Calculated properties

| Compound | Space group | Functional | Result | expt. |
|---|---|---|---|---|
| Mg₄Rh₇Sb₆ | #229 | r2SCAN+rVV10 | formation energy with respect to competing phases 34 meV/atom; Fermi-level density of states 0.26 per eV per atom | - |
| Bi₂O₃ (bismuth oxide) | #81 | r2SCAN+D4 | V/N 17.1 Å³/atom | Bi2O3 (P-421c): volume = 16.88 Å³/atom (diffraction) |